Computed values

With GGA-PBEsol, we obtain for monoclinic SnGeO$_4$(010) (P2$_1$/c) (4.9 Å film) an E$_{vac}$ − E$_{VBM}$ of 7.57 eV.
Calculations on a sheet of 3R-WS2 (R3m) (4 layers) with LDA (remark: doubtful) yield an E$_{vac}$ − E$_{VBM}$ of 5.14 eV. When WS2 (R3m) is measured, the ionisation energy is 5.74 eV (film, 1 layer).
Calculations on a 2D form of monoclinic In$_4$Se$_3$S (Cm) (2 layers) with PBE+D3 (remark: doubtful) yield an E$_{vac}$ − E$_{VBM}$ of 5.66 eV.
With PBE0@PBE, we obtain for alpha-cristobalite-like CO$_2$(100) (4.0 Å film) an E$_{vac}$ − E$_{VBM}$ of 9.64 eV.
With GGA-PBE, we obtain for the (100) surface of Mg5S3Te2 (I-4m2) (8.6 Å film) an E$_{vac}$ − E$_{VBM}$ of 5.43 eV.
Calculations on orthorhombic In$_3$PAsSb(010) (Imm2) (4.4 Å film) with GGA-PBE yield an E$_{vac}$ − E$_{VBM}$ of 4.81 eV.
With HSE, we obtain for a 2D form of MoPBr (remark: doubtful) an E$_{vac}$ − E$_{VBM}$ of 3.71 eV.
Calculations on a (11$\bar{2}$0) slab of CdHgS$_2$ (about 8 Å thick, with Se for the outermost S) with HSE yield an E$_{vac}$ − E$_{VBM}$ of 6.32 eV.